[DFT (r2SCAN)] rhombohedral Ga2Cr3O12 (R-3): ρ = 3.31 g/cm³, decomposition energy (negative if stable) = -28 meV/atom, cohesive energy Ec = 4.78 eV per atom
[hybrid DFT (HSE06)] monoclinic Rb2CdZn2GeTe6 (C2/c): computed min. direct gap = 1.22 eV
[hybrid DFT (HSE06)] CaDyTiNbO4N2 (Pc) (remark: 4f levels left out): computed bandgap energy = 2.7 eV
[r2SCAN+U] WO2 (P42/mnm): bulk modulus B0 = 260 GPa
[DFT (r2SCAN)] tetragonal Nb5Cu2Si (I4/mcm): ρ = 8.11 g/cm³, decomposition energy (negative if stable) = 69 meV/atom, cohesive energy Ec = 5.74 eV per atom, electronic density of states at the Fermi level N(EF) = 0.90 per eV per atom
[r2SCAN+D4] trigonal Co3Te4I2 (P-3m1): ρ = 7.13 g/cm³, decomposition energy (negative if stable) = 98 meV/atom, electronic density of states at the Fermi level N(EF) = 0.36 per eV per atom
[r2SCAN+rVV10] half-Heusler ScPtSb: magnetization M = 0.0 μB/atom
[DFT (r2SCAN)] rhombohedral SnGe2N4 (R-3m): volume per atom = 12 A^3/atom
[r2SCAN+rVV10] cubic ordered Hg0.75Cd0.25Te (P-43m): ρ = 7.32 g/cm³, decomposition energy (negative if stable) = 4 meV/atom, cohesive energy Ec = 1.94 eV per atom, electronic density of states at the Fermi level N(EF) = 0.00 per eV per atom
[DFT (r2SCAN)] (10-11) hexagonal BaHgSn surface (P63/mmc): WF = 2.6 eV
[DFT (r2SCAN)] (100) monoclinic Gd2Mn2Ni5Cu3 surface (P2/m): surface energy γ = 1.8 J m⁻²
[DFT (r2SCAN)] trigonal BaCa2Te3 (P-3m1): G-modulus = 22 GPa, elastic modulus = 56 GPa
[r2SCAN+rVV10] tetragonal CdGa6As4Se4 (P-42m): ρ = 5.30 g/cm³, decomposition energy (negative if stable) = 14 meV/atom, cohesive energy Ec = 3.40 eV per atom
[TASK] tetragonal GaPSe4 (I-4): excess of the minimum direct energy gap over Eg (DFT, TASK functional) = 0.40 eV
[DFT (r2SCAN)] Ca3Ta2Nb2O8F2 (P21/m): bulk modulus B0 = 149 GPa
[r2SCAN+rVV10] tetragonal AuBSe2 (I-42d): formation energy from the elements = 0.0 eV per atom
[DFT (r2SCAN)] tetragonal MnInAlS4 (I-4): min. optical phonon freq. = 92 cm^-1
[HSE06, on the structure from r2SCAN] trigonal Ba3Sc2IrO9 (P-3m1): high-frequency dielectric constant = 5.08
[hybrid DFT (HSE06)] cubic LiTiPtGa (F-43m): magnetization M = 0.0 μB/atom
[r2SCAN+U with the gap of HSE06, with independent particles] rhombohedral CuTaO3 (R-3c): k_film(193 nm) = 0.97, refractive index n of the film at 193 nm = 2.57
[DFT (r2SCAN)] HfSi (F-43m): computed EP at the smallest direct gap = 0.12 eV
[DFT (LDA)] tetragonal Ca4NiO3 (P4mm): volume per atom = 14 A^3/atom
[HSEsol] orthorhombic GeO2 (germanium dioxide) (Pbca): volume per atom = 9 A^3/atom; vs observed: GeO2 (P42/mnm): volume 9.23 Å³/atom (diffraction)
[DFT (r2SCAN)] (101) orthorhombic CsKTiMoN4 surface (Pca21) (remark: may be polar): surface energy γ = 1.0 J m⁻²
[DFT (r2SCAN)] (110) orthorhombic Mn4BeB3 surface (Imm2): surface energy γ = 2.5 J m⁻²
[DFT (r2SCAN)] cubic Ti3MoN4 (Pm-3m): magnetization M = 0.0 μB/atom
[DFT (r2SCAN)] monoclinic FeNiSb6 (C2/m): volume per atom = 24 A^3/atom
[DFT (PBEsol)] tetragonal Pd2AgHg (I4/mmm): volume per atom = 16 A^3/atom
[DFT (r2SCAN)] NaAuGe2Cl6 (Pa-3), window: 120 400: scattering efficiency S of the strongest band at Raman shifts from 120 to 400 cm⁻¹ = 241.7 10⁻⁹ per cm and steradian, total Raman dS/dΩ (non-LO modes, 120–400 cm⁻¹) = 717.6 10⁻⁹ per cm and steradian, integrated intensity of the strongest Raman peak between 120 and 400 cm⁻¹ relative to the whole spectrum = 15 %, highest Γ-point phonon frequency without LO–TO splitting = 389 cm^-1
[a fit to the RPA's screening (on r2SCAN's bands)] orthorhombic Zr3SeS5 (Pnma): screening parameter = 1.26 Å⁻¹
[DFT (r2SCAN)] Ta6O (C2/c): formation energy from the elements = -0.6 eV per atom
[full matrix elements in PBEsol, on HSE06's bands] trigonal WBSe3 (P-3m1), carriers: holes: hole mobility calculated with full matrix elements = 390 cm²/Vs